First-principles data

[r2SCAN+rVV10] Sb2AsSe2 (space group C2/m): formation energy from the elements = -0.16 eV per atom
[GGA-PBE] AlHF2 (space group No. 46): calculated Eg^dir = 5.02 eV
[HSE06] CuBr (copper(I) bromide) (space group No. 225): calculated Eg^dir = 3.73 eV; vs observed: CuBr (F-43m): band gap 2.94 eV (298 K)
[GGA-PBE] Co2MnTaAs2 (space group No. 31): formation energy from the elements = -0.31 eV per atom
[GGA-PBE] BeEuF4 (space group No. 63): volume per atom = 15.7 Å³/atom
[HSE06] Cs2ZrF6 (cesium hexafluorozirconate) (space group No. 164): volume per atom = 20.6 Å³/atom; vs observed: volume 19.81 Å³/atom (diffraction)
[GGA-PBEsol] ZrBeC (space group P-6m2): magnetization M = 0.00 μ_B/atom
[r²SCAN] Cs2Be2(SO4)3 (space group Imm2): volume per atom = 17.3 Å³/atom
[r²SCAN] V2KO5 (space group No. 9): formation energy from the elements = -2.56 eV per atom
[r2SCAN+rVV10] NO3Br (bromine nitrate) (space group No. 19): volume per atom = 15.3 Å³/atom
[r²SCAN] SnNi4Mn (space group No. 216): calculated energy band gap = 0.00 eV
[HSE06] AgTaF6 (silver hexafluorotantalate) (space group No. 132): magnetization M = 0.00 μ_B/atom
[RPBE] filled skutterudite CeFe4P12 (space group Im-3), compare: mixture: GGA-RPBE atomic volume = 14.13 Å³/atom, ΔEf (RPBE) = -0.593 eV per atom
[r²SCAN] V3Ag2SeS6 (space group No. 189): formation energy from the elements = -0.82 eV per atom
[r2SCAN+U+rVV10] MnTiI4 (space group P-3m1): volume per atom = 34.2 Å³/atom
[r2SCAN+rVV10] Cu2HgI4 (copper(I) tetraiodomercurate(II)) (space group No. 111): magnetization M = 0.00 μ_B/atom
[GGA-PBE] RbCdBr3 (space group Pnma): volume per atom = 33.8 Å³/atom
[GGA-PBEsol] double perovskite YbSr2SbO6: energy to promote an f electron to empty band states (Hubbard-I limit) = 7.2 eV
[r²SCAN] Mn2Ni3Si (space group P63/mmc): formation energy from the elements = -0.44 eV per atom
[r²SCAN] ThCu3Ca4O12 (space group No. 204): calculated Eg^dir = 0.82 eV
[r2SCAN+rVV10] gamma-CsPbI3 (space group Pnma): valence-band-edge weight projected onto lead s orbitals = 21 %
[r2SCAN+rVV10] AgAlS2 (silver aluminum sulfide) (space group No. 156): calculated Eg^dir = 2.40 eV; vs observed: AgAlS2 (I-42d): band gap 3.13 eV (single crystal, room-temperature gap)
[HSE06] RbCaAlF6 (space group F-43m): calculated energy band gap = 9.59 eV
[r2SCAN+U] NiSrTeO6 (space group No. 182), element: Li: calculated band gap after filling with lithium = 0.95 eV